{"compound": "sylvanite AuAgTe4", "system": "neutral Ag on the Au site, 24 atoms per supercell, pure elements as reference", "method": "LDA", "remark": "doubtful: it includes the strain energy of another functional's geometry", "formation energy E_f [eV]": 0.04}
{"compound": "CuAu-ordered GaAlN2", "space_group": "P-4m2", "method": "revPBE", "theoretical largest eigenvalue gap in the neighborhood of the Fermi level [eV]": 2.840, "theoretical ε(lowest unoccupied) − ε(highest occupied) [eV]": 2.840}
{"compound": "YGaO3", "space_group": "R-3c", "method": "PBE", "density ρ [g/cm3]": 6.038, "average nearest-neighbor distance ⟨d_NN⟩ [angstrom]": 2.039, "a-axis length [angstrom]": 5.492, "c-axis length [angstrom]": 13.05, "mean bond length at the Ga site for 6-fold coordination [angstrom]": 1.994}
{"compound": "ordered AlP0.8As0.2", "space_group": "R3m", "method": "LDA", "hole conductivity effective mass (directional harmonic mean) [m0]": 0.387}
{"compound": "ordered Sb2S1.5Se1.5", "space_group": "Pmc21", "system": "sheet, layer count 1", "method": "PBE+D3(BJ)", "theoretical direct gap E_g,dir [eV]": 1.157, "measured": "Sb2S1.5Se1.5 (alloy, Pnma): band gap 1.33 eV (nanostructure, optical absorption)"}
{"compound": "bismuth oxide(0001)", "space_group": "R-3c", "system": "9.2 Å slab", "method": "PBEsol", "theoretical electronic band gap [eV]": 1.99, "measured": "bulk Bi2O3 (P21/c): band gap 2.9 eV"}
{"compound": "W3MoGeSi7", "space_group": "I4mm", "system": "neutral Ge-on-W antisite (next to 2 Ge and 8 Si), 24-atom cell", "method": "PBEsol", "density of states within about 0.4 eV of the Fermi energy [states/eV per atom]": 0.298}
{"compound": "Co5Ni3Ge5Si3", "space_group": "Pm", "method": "PBE", "density ρ [g/cm3]": 7.412, "average nearest-neighbor distance ⟨d_NN⟩ [angstrom]": 2.317, "a-axis length [angstrom]": 5.301, "lattice parameter b [angstrom]": 3.261, "c-axis length [angstrom]": 11.90, "conventional unit-cell parameter β [°]": 90.02}
{"compound": "TeI", "system": "Cl substituting for I (2-fold site) in a sheet, 1 in 16", "method": "PBE+D3(BJ)", "energy of substitution [eV]": -0.17}
{"compound": "ordered Ge0.75Si0.25O2", "space_group": "C2", "system": "neutral interstitial Ge, 24 atoms per supercell, pure elements as reference", "method": "SCAN", "remark": "doubtful: it includes the strain energy of another functional's geometry", "formation energy E_f [eV]": 1.89}
{"compound": "Cs3Mg3Br5Cl4", "space_group": "P-1", "method": "PBEsol", "theoretical electronic band gap [eV]": 4.11}
{"compound": "SnSi5Ge6", "space_group": "P3m1", "method": "PBE", "formation enthalpy [eV atom⁻¹]": 0.06}
{"compound": "ordered Mg0.2Zn0.8O", "space_group": "R3m", "system": "neutral missing Zn atom (site 2 of 4), supercell size: 30 atoms", "method": "PBEsol", "remark": "doubtful: the moment doesn't fit the electron count, so bands are partly filled on this k-mesh", "net μ_spin per cell [μB]": 1.839, "maximum site-projected spin moment [μB]": 0.305}
{"compound": "HfNbCN", "space_group": "P-6m2", "system": "neutral missing N atom, supercell size: 32 atoms", "method": "r2SCAN", "density of states within about 0.4 eV of the Fermi energy [states/eV per atom]": 0.242}
{"compound": "alpha-aluminum fluoride", "space_group": "R-3c", "system": "neutral interstitial Al, supercell size: 32 atoms, chemical potential limit: F-rich", "method": "PBEsol", "formation energy E_f [eV]": 20.94}
{"compound": "RuPtCu2Al8", "space_group": "C222", "system": "neutral missing Al atom (next to 11 Al, 2 Cu and 2 Pt), 36 atoms per supercell, pure elements as reference", "method": "rSCAN", "remark": "doubtful: it includes the strain energy of another functional's geometry", "formation energy E_f [eV]": 1.10}
{"compound": "MgMn6Sn5Ge", "space_group": "P6mm", "method": "PBEsol", "net spin moment [μB/atom]": 1.02}
{"compound": "GdLi", "space_group": "Pm-3m", "method": "PW91", "remark": "doubtful", "density of states within about 0.2 eV of the Fermi energy [states/eV per atom]": 1.050, "DOS spin polarization near E_F [%]": -3.50}
{"compound": "AlGa3SbAs3", "space_group": "R3m", "method": "PBEsol", "modulus of rigidity (Hill average) [GPa]": 38.40, "polycrystalline Young's modulus (Hill) [GPa]": 96.25, "frequency of the highest optical mode at Γ in the computed cell [1/cm]": 342.9, "energy relative to the composition-weighted average of Al4SbAs3 and Ga4SbAs3 in their P-43m forms [meV per atom]": 3.060, "VRH Poisson's ratio": 0.253, "empirically predicted hardness H_V [GPa]": 5.798}
{"compound": "rock-salt HfN", "space_group": "Fm-3m", "system": "(001) surface, 11.3 Å film", "method": "PBEsol", "remark": "doubtful: it includes the strain energy of another functional's geometry", "surface energy γ [J m⁻²]": 1.71}
{"compound": "SnGe3Si8", "space_group": "P1", "system": "neutral Si vacancy (site 4 of 8), 24-atom cell, from the pure elements", "method": "PBE", "formation energy E_f [eV]": 2.48}
{"compound": "Bi2Se", "space_group": "I41/amd", "system": "P-on-Se substitution, 1 out of 8", "method": "PBEsol", "density of states within about 0.4 eV of the Fermi energy [states/eV per atom]": 0.352}
{"compound": "SiC7", "space_group": "P-42m", "system": "H-on-C substitution (site 1 of 3), (001)-oriented, in-plane biaxial strain of +0.8%, 1 of 28 sites doped", "method": "PBE", "a-axis length [angstrom]": 3.842, "c-axis length [angstrom]": 3.760, "average nearest-neighbor distance at the 4-coordinate dopant site [angstrom]": 1.757, "relative variation of the volume per atom [%]": -1.051}
{"compound": "NbGa3(100)", "space_group": "I4/mmm", "system": "3.8 Å slab", "method": "PBEsol", "density of states within about 0.2 eV of the Fermi energy [states/eV per atom]": 0.904}